{"compound": "tantalum(IV) telluride", "system": "freestanding sheet", "method": "DFT-PBEsol", "mean density of states in a window of roughly ±0.2 eV centred on E_F [states/eV per atom]": 1.020, "mean in-plane stiffness (2D Young's modulus) [N/m]": 64.02}
{"compound": "CsCl-type CuZr", "system": "uniaxial [110] strain of +0.5%", "method": "DFT-PBE", "mean density of states in a window of roughly ±0.2 eV centred on E_F [states/eV per atom]": 1.331, "Fermi-surface average of v_F [10⁵ m/s]": 3.040}
{"compound": "WTiO4", "space_group": "Cmmm", "system": "biaxial ε_∥ = -0.75%, (001) plane", "method": "revPBE", "mean density of states in a window of roughly ±0.2 eV centred on E_F [states/eV per atom]": 0.656, "strain energy [meV per atom]": 1.521, "mean in-plane normal stress in the tension-positive convention [GPa]": -2.796}
{"compound": "B20 manganese silicide", "method": "DFT-PBE", "mean density of states in a window of roughly ±0.2 eV centred on E_F [states/eV per atom]": 0.533, "electron spin polarization in an energy window around E_F [%]": -63.15, "maximum local spin moment [μ_B]": 1.096, "measured": "ordered moment 0.4 μB (cubic B20, for Mn, 0 K)"}
{"compound": "ZrTiNbN3", "space_group": "Imm2", "system": "biaxial ε_∥ = +1.6%, (001) plane", "method": "DFT-PBEsol", "mean density of states in a window of roughly ±0.2 eV centred on E_F [states/eV per atom]": 0.419}
{"compound": "HfV4N5", "space_group": "I4/mmm", "system": "external pressure of 3 GPa", "method": "DFT-PBE", "mean density of states in a window of roughly ±0.2 eV centred on E_F [states/eV per atom]": 0.713}
{"compound": "AgAl", "space_group": "R-3m", "method": "DFT-PBE", "mean density of states in a window of roughly ±0.2 eV centred on E_F [states/eV per atom]": 0.338, "Fermi-surface average of v_F [10⁵ m/s]": 10.24}
{"compound": "titanium nickelide", "space_group": "R-3m", "system": "external pressure of 9 GPa", "method": "TPSS", "mean density of states in a window of roughly ±0.2 eV centred on E_F [states/eV per atom]": 1.151, "Fermi-surface average of v_F [10⁵ m/s]": 3.059, "enthalpy difference with respect to the CsCl-type structure [meV per atom]": 267.1}
{"compound": "W2CSi", "space_group": "R-3m", "method": "DFT-r2SCAN", "mean density of states in a window of roughly ±0.2 eV centred on E_F [states/eV per atom]": 0.493, "Fermi-surface average of v_F [10⁵ m/s]": 5.256}
{"compound": "Ga2Se2Te", "space_group": "R-3m", "system": "keeping the Sb2Se2Te lattice", "method": "DFT (LDA)", "mean density of states in a window of roughly ±0.2 eV centred on E_F [states/eV per atom]": 0.444}
{"compound": "lanthanum iron oxide", "space_group": "Pm-3m", "method": "DFT-PBEsol", "mean density of states in a window of roughly ±0.2 eV centred on E_F [states/eV per atom]": 0.482, "electron spin polarization in an energy window around E_F [%]": -63.77, "maximum local spin moment [μ_B]": 2.418, "measured": "LaFeO3 (Pnma): ordered moment 4.4 μB (for Fe, at 110 K, by neutron diffraction, on a polycrystal)"}
{"compound": "WMoC2", "space_group": "Pmm2", "system": "+1.6% uniaxial strain along [010], other dimensions held", "method": "DFT-PBEsol", "mean density of states in a window of roughly ±0.2 eV centred on E_F [states/eV per atom]": 0.188, "Fermi-surface average of v_F [10⁵ m/s]": 4.899, "strain energy [meV per atom]": 5.033, "uniaxial stress (+ tensile, − compressive) [GPa]": 10.37}
{"compound": "ReSSe", "space_group": "P6_3mc", "method": "DFT (LDA)", "mean density of states in a window of roughly ±0.2 eV centred on E_F [states/eV per atom]": 0.750}
{"compound": "SiC", "space_group": "P-6m2", "method": "rev-vdW-DF2", "mean density of states in a window of roughly ±0.2 eV centred on E_F [states/eV per atom]": 0.288, "Fermi-surface average of v_F [10⁵ m/s]": 10.65, "relative energy E_rel (reference: P63mc structure) [meV per atom]": 1320}
{"compound": "In2TeS", "space_group": "R-3m", "method": "DFT-PBEsol", "mean density of states in a window of roughly ±0.2 eV centred on E_F [states/eV per atom]": 0.480, "Fermi-surface average of v_F [10⁵ m/s]": 7.378}
{"compound": "ScB5P", "space_group": "P4mm", "method": "DFT-r2SCAN", "mean density of states in a window of roughly ±0.2 eV centred on E_F [states/eV per atom]": 0.298}
{"compound": "Tl2CO", "space_group": "P3m1", "method": "DFT (LDA)", "mean density of states in a window of roughly ±0.2 eV centred on E_F [states/eV per atom]": 0.208, "Fermi-surface average of v_F [10⁵ m/s]": 4.928}
{"compound": "1T-niobium(IV) selenide", "system": "keeping the CrSe2 lattice", "method": "DFT-r2SCAN", "mean density of states in a window of roughly ±0.2 eV centred on E_F [states/eV per atom]": 0.692, "Fermi-surface average of v_F [10⁵ m/s]": 4.082}
{"compound": "CoAg2Cu", "space_group": "P2/m", "system": "+1.6% biaxial (010) strain at constant perpendicular cell length", "method": "DFT-PBEsol", "mean density of states in a window of roughly ±0.2 eV centred on E_F [states/eV per atom]": 0.935, "Fermi-surface average of v_F [10⁵ m/s]": 2.951, "electron spin polarization in an energy window around E_F [%]": -68.28, "maximum local spin moment [μ_B]": 1.732, "strain energy [meV per atom]": 6.005}
{"compound": "zincblende tantalum(IV) carbide", "method": "rev-vdW-DF2", "mean density of states in a window of roughly ±0.2 eV centred on E_F [states/eV per atom]": 0.352, "Fermi-surface average of v_F [10⁵ m/s]": 7.028}
{"compound": "SnHgTiTe4", "space_group": "R3m", "method": "DFT-r2SCAN", "mean density of states in a window of roughly ±0.2 eV centred on E_F [states/eV per atom]": 0.455, "electron spin polarization in an energy window around E_F [%]": 60.68, "maximum local spin moment [μ_B]": 0.512}
{"compound": "TiCoGeSi3", "space_group": "C2", "method": "DFT-PBE", "mean density of states in a window of roughly ±0.2 eV centred on E_F [states/eV per atom]": 0.672}
{"compound": "Cr4MnFeB4", "space_group": "P4/m", "system": "keeping the Mo4MnFeB4 lattice", "method": "DFT-PBE", "mean density of states in a window of roughly ±0.2 eV centred on E_F [states/eV per atom]": 0.841, "electron spin polarization in an energy window around E_F [%]": 16.89, "maximum local spin moment [μ_B]": 2.173}
{"compound": "TaSSe", "space_group": "P-6m2", "system": "keeping the MoSSe lattice", "method": "optB88-vdW", "mean density of states in a window of roughly ±0.2 eV centred on E_F [states/eV per atom]": 0.841}
{"compound": "AuGaO2", "space_group": "P4mm", "method": "rev-vdW-DF2", "mean density of states in a window of roughly ±0.2 eV centred on E_F [states/eV per atom]": 0.414}
{"compound": "LaScSb", "space_group": "I4/mmm", "method": "DFT-r2SCAN", "mean density of states in a window of roughly ±0.2 eV centred on E_F [states/eV per atom]": 1.288}
{"compound": "Nb2CN", "space_group": "R-3m", "method": "MS2", "mean density of states in a window of roughly ±0.2 eV centred on E_F [states/eV per atom]": 0.300, "Fermi-surface average of v_F [10⁵ m/s]": 7.491}
{"compound": "alpha-molybdenum diboride", "space_group": "P6/mmm", "method": "BLYP", "mean density of states in a window of roughly ±0.2 eV centred on E_F [states/eV per atom]": 0.549, "Fermi-surface average of v_F [10⁵ m/s]": 5.863}
{"compound": "C15 ScNi2", "system": "strained +5.4% in shear between [110] and [001]", "method": "DFT (LDA)", "mean density of states in a window of roughly ±0.2 eV centred on E_F [states/eV per atom]": 0.692}
{"compound": "ZrMoN2", "space_group": "P-3m1", "method": "RPBE", "mean density of states in a window of roughly ±0.2 eV centred on E_F [states/eV per atom]": 0.332, "Fermi-surface average of v_F [10⁵ m/s]": 3.418}
{"compound": "Hf2S2SeTe", "space_group": "P3m1", "method": "r²SCAN+rVV10", "mean density of states in a window of roughly ±0.2 eV centred on E_F [states/eV per atom]": 0.111}
{"compound": "CSi3", "space_group": "P3m1", "system": "strained +1.8% in shear between [0001] and [1-100]", "method": "DFT (LDA)", "mean density of states in a window of roughly ±0.2 eV centred on E_F [states/eV per atom]": 0.227, "Fermi-surface average of v_F [10⁵ m/s]": 5.496, "strain energy [meV per atom]": 1.004, "shear stress [GPa]": 1.268}